First-principles data

Formula & Symmetry & Case & observed & Theory & Atomic volume [Å³ per atom] \\
\hline
C40 chromium disilicide & No. 180 & -2% [11-20] uniaxial strain & unstrained CrSi2 (P6422): volume 12.02 Å³/atom (diffraction) & SCAN+rVV10 & 11.4 \\
CoFe4Mn3 & No. 10 & 20 GPa & - & MACE-MPA-0 (machine-learned potential) & 10.0 \\
ZnAuPt2Ba4 & No. 187 & (11-20) plane strained biaxially by +1.6% & - & PET-OMat-S (machine-learned potential) & 41.2 \\
KAuF4 (potassium tetrafluoroaurate) & No. 123 & - & KAuF4 (I4/mcm): volume 17.01 Å³/atom (diffraction) & SevenNet-0 (machine-learned potential) & 20.5 \\
GaMo4Te4Se4 & No. 216 & - & volume 23.03 Å³/atom (diffraction) & SevenNet-0 (machine-learned potential) & 24.1 \\
C16H11IO & No. 1 & - & - & PET-OMAD-S+D3(BJ) (machine-learned potential) & 10.3 \\
HgCu2GeSe2Te2 & No. 38 & +1.2% [100] uniaxial strain & - & PET-OMAD-S+D3(BJ) (machine-learned potential) & 24.5 \\
C2H4Sb4 & No. 9 & 3 GPa & - & LDA & 15.2 \\